Computed values

SevenNet-l3i5+D3(BJ) (machine-learned potential) predicts that NO2 (P-1, No. 2) (remark: without LO-TO splitting) has a highest zone-center phonon of 1803 cm-1. Experiment gives NO2 (Im-3) a highest zone-centre phonon of 1724 cm⁻¹ (Raman).

DFT (PBEsol) gives TiIr5P (P4/mmm, No. 123) (remark: without LO-TO splitting) a highest zone-center phonon of 361 cm-1.

DFT (PBEsol) gives SrSnF6 (Fm-3m, No. 225) (remark: without LO-TO splitting) a highest zone-center phonon of 601 cm-1.

r2SCAN meta-GGA gives Cu2MgGeSe4 (I-4, No. 82) (remark: without LO-TO splitting) a highest zone-center phonon of 293 cm-1.

DFT (PBEsol) predicts that Zr4LiCu (Cmmm, No. 65) (remark: without LO-TO splitting) has a highest zone-center phonon of 415 cm-1.

DFT (PBEsol) predicts that In3AlSb3As (Cm, No. 8) (-0.5% [100] uniaxial strain) (remark: without LO-TO splitting) has a highest zone-center phonon of 319 cm-1.

PET-OMAD-S+D3(BJ) (machine-learned potential) predicts that SnCl3 (C2/m) (remark: without LO-TO splitting) has a highest zone-center phonon of 375 cm-1.

DFT (PBEsol) gives InGaAl2N4 (I-42m) (+1.2% biaxial strain in the (001) plane) (remark: without LO-TO splitting) a highest zone-center phonon of 651 cm-1.

PET-MAD-S 1.6 (machine-learned potential) predicts that BaPdIn (P-6m2, No. 187) (remark: without LO-TO splitting) has a highest zone-center phonon of 154 cm-1.

r2SCAN meta-GGA gives Sn4PbSe5 (I4/m, No. 87) (under 8 GPa pressure) (remark: without LO-TO splitting) a highest zone-center phonon of 155 cm-1.

r2SCAN meta-GGA predicts that MgTe (R3m) (-1% biaxial strain in the (0001) plane) (remark: without LO-TO splitting) has a highest zone-center phonon of 278 cm-1.

r²SCAN+D3(BJ) predicts that Al2Sn4O11 (P-1) (remark: without LO-TO splitting) has a highest zone-center phonon of 1026 cm-1.

r2SCAN meta-GGA gives Ca2In3GaTe8 (Pm) (+1.2% biaxial strain in the (010) plane) (remark: without LO-TO splitting) a highest zone-center phonon of 212 cm-1.

DFT (PBEsol) gives NbWRuCu (Pmm2, No. 25) (remark: without LO-TO splitting) a highest zone-center phonon of 248 cm-1.

PET-OMat-S (machine-learned potential) gives SrPb2Bi (P4/mmm, No. 123) (remark: without LO-TO splitting) a highest zone-center phonon of 112 cm-1.

r2SCAN meta-GGA predicts that Zr4TiIn (P4/mmm, No. 123) (remark: without LO-TO splitting) has a highest zone-center phonon of 220 cm-1.

DFT (PBEsol) gives Ge5Si3 (Pm, No. 6) (+1.2% isotropic strain within the (001) plane) (remark: without LO-TO splitting) a highest zone-center phonon of 394 cm-1.

PET-OMat-S (machine-learned potential) gives Be3ZnSe4 (P-43m, No. 215) (remark: without LO-TO splitting) a highest zone-center phonon of 544 cm-1.

rVV10 gives trigonal Se (P3121, No. 152) (remark: without LO-TO splitting) a highest zone-center phonon of 193 cm-1. In the lab, it shows a highest zone-centre phonon of 236 cm⁻¹ (chain-structured selenium, powder, Raman spectroscopy).

DFT (PBEsol) predicts that K2Na2OSe (P4mm, No. 99) (-0.8% isotropic strain within the (100) plane) (remark: without LO-TO splitting) has a highest zone-center phonon of 256 cm-1.

DFT (PBEsol) gives WMnRuAl (F-43m, No. 216) (remark: without LO-TO splitting) a highest zone-center phonon of 337 cm-1.

r2SCAN meta-GGA gives Ti4TaCu3 (P4/mmm, No. 123) (remark: without LO-TO splitting) a highest zone-center phonon of 234 cm-1.

DFT (PBEsol) gives CrB-type TaB (+0.75% [001] uniaxial strain) (remark: without LO-TO splitting) a highest zone-center phonon of 590 cm-1.

MACE-MPA-0 (machine-learned potential) predicts that V4NiGaC2 (P-6m2, No. 187) (remark: without LO-TO splitting) has a highest zone-center phonon of 511 cm-1.